DFT results

At the r²SCAN level, the Ni$_{Au}$ defect in bcc Au (dopant: Ni, 6.25%) shows a lattice constant a of 3.251 Å, a mean distance from the doped site to its 8 nearest neighbours of 2.729 Å and a change in volume per atom of -2.155 %.

At the r²SCAN level, A15 Mo$_3$Ge shows a density of states within about 0.4 eV of the Fermi level of 0.473 states/eV per atom.

At the HSE level, RhAg8 in I4/mmm shows a formation energy of 0.08 eV/atom.

At the r2SCAN+D3(BJ) level, the P$_{Te}$ defect (site 4 of 4) in Hf$_4$PtSe$_6$Te$_4$ in P3m1 (dopant: P, 25%) shows a lattice constant a of 3.810 Å, a lattice constant c of 30.55 Å, a mean distance from the doped site to its 3 nearest neighbours of 2.579 Å and a change in volume per atom of -4.315 %.

According to r²SCAN, a (010)-oriented film of Mg$_2$PtAg$_3$O$_6$ (~14 Å thick ({11-20} of the parent hexagonal lattice)) has a density of states within about 0.2 eV of the Fermi level of 0.533 states/eV per atom.

At the r2SCAN+D3(BJ) level, a (10-11)-oriented Cu$_7$Al$_6$ surface in R-3m (12.4 Å thin film) shows a surface energy of 1.70 J/m2.

According to PET-OMat-S (machine-learned potential), a (100)-oriented Mg$_4$ZnIn$_5$ surface in P-1 (10.1 Å thin film) has a surface energy of 0.49 J/m2.

At the GGA-PBEsol level, a (001)-oriented LaSn surface in Cmcm (11.0 Å thin film) shows a work function of 3.25 eV.

At the SevenNet-l3i5 (machine-learned potential) level, a (10-10)-oriented Hf$_2$Zr$_3$N$_4$ surface in P-3m1 (11.1 Å thin film) shows a surface energy of 1.93 J/m2.

According to GGA-PBEsol, the Ni$_{Pt}$ defect in Cr3Si-type Nb$_3$Pt (1 of 8 replaced) has a density of states within about 0.4 eV of the Fermi level of 1.094 states/eV per atom.

At the r²SCAN level, V$_2$IrC in R3m shows a formation energy of -0.63 eV/atom.

According to r2SCAN+D3(BJ), TaSnS$_2$Se$_2$ in P-1 has a volume of 23.7 Å³/atom.

According to r2SCAN+SOC, Zn substituting for Si in Sc4SiAsS2 in P2/m (1 in 4) has a substitution energy of 1.50 eV.

At the PET-OMat-S (machine-learned potential) level, a neutral Hf vacancy (3-fold site) in Hf3SnN2 in P63/mmc (36-atom cell, from the pure elements) shows a formation energy of 1.60 eV.

At the PBEsol+D3(BJ) level, BaSrGeAs$_2$ in P2$_1$ shows a volume of 27.5 Å³/atom.

At the r²SCAN level, Bi substituting for Sb in MgAgSb in I-4c2 (1 in 8) shows a density of states within about 0.4 eV of the Fermi level of 0.080 states/eV per atom.

According to r²SCAN, ZrSe in Cmcm has a volume of 20.0 Å³/atom.

At the HSE level, a (010)-oriented Mg$_2$Zn$_3$SSe$_4$ surface in Cm (4.0 Å thin film) shows a mean distance to the nearest neighbour of 2.364 Å, a distance between the film's outermost nuclei of 3.110 Å and a shortest distance between two atoms of 2.283 Å.

According to r²SCAN, a neutral H interstitial in Ca2NbN3 in Cmc21 (36-atom cell) has a largest shift of a host atom of 0.268 Å.

At the r2SCAN+SOC level, a (001)-oriented PtCuAl$_4$ surface in C2/m (21.1 Å thin film) (remark: doubtful: it includes the strain energy of another functional's geometry) shows a surface energy of 1.92 J/m2.

Experiment gives WS2 (P63/mmc) a = 3.18 Å (tungstenite) and a density of 7.7325 g/cm³ (molybdenite, 299 K, X-ray diffraction). At the r2SCAN+rVV10 level, 2H-WS$_2$ in P6$_3$/mmc shows a lattice constant a of 3.170 Å, a lattice constant c of 12.49 Å, a density of 7.576 g/cm³, a mean distance to the nearest neighbour of 2.407 Å and a mean distance from S to its 3 nearest neighbours of 2.407 Å.

At the GGA-PBEsol level, a neutral Ag vacancy (site 3 of 5) in Ag12InSn3 in P4/mmm (32-atom cell, from the pure elements) shows a formation energy of 0.69 eV.

According to AM05, the Br$_{Te}$ defect in Ag$_2$CdSiS$_3$Te in Cm (1 of 4 replaced) has a calculated widest gap near the Fermi level of 0.416 eV and a calculated gap between filled and empty levels of 0.000 eV.

In the lab, SiO2 (P3221) shows a volume of 12.56 Å³/atom (298 K, diffraction). According to GGA-PBEsol, SiO$_2$ in I4$_1$/amd has a volume of 8.6 Å³/atom.

According to r²SCAN, a (001)-oriented SrMgAg surface in Pnma (8.8 Å thin film) has a mean distance to the nearest neighbour of 2.963 Å, a distance between the film's outermost nuclei of 7.878 Å and a shortest distance between two atoms of 2.809 Å.

At the rev-vdW-DF2 level, a (010)-oriented Pd$_6$AuSb$_2$ surface in C2/m (8.3 Å thin film) (remark: doubtful: it includes the strain energy of another functional's geometry) shows a surface energy of 1.24 J/m2.

According to HSE, a (100)-oriented BaCaGe surface in Pnma (4.2 Å thin film) has an electron affinity of 1.94 eV.

At the HSE level, InAlPSb in R3m (remark: doubtful: it includes the strain energy of another functional's geometry) shows a formation energy of -0.27 eV/atom.

At the r2SCAN+rVV10 level, the Si$_{Al}$ defect in MnCu$_2$Al Heusler alloy in Fm-3m (dopant: Si, 12.5%) shows a density of states within about 0.4 eV of the Fermi level of 0.304 states/eV per atom, a spin polarisation near the Fermi level of -9.95 %, a net spin moment of the cell of 30.09 μB and a largest spin moment on one atom of 3.830 μB.

According to PET-OMat-S (machine-learned potential), Ta7NbN6 in C2/m has a volume of 12.0 Å³/atom.

In experiments on Ca4IrO6 (R-3c), the ordered moment is 0.42 μB (for Ir, taking the moments' arrangement from a calculation, at 4 K, by neutron diffraction, on a powder). According to GGA-PBEsol, Ca$_4$IrO$_6$ in R-3c has a largest spin moment on one atom of 0.478 μB.

According to r²SCAN, HfTaGe in I4/mmm has a density of states within about 0.4 eV of the Fermi level of 0.415 states/eV per atom.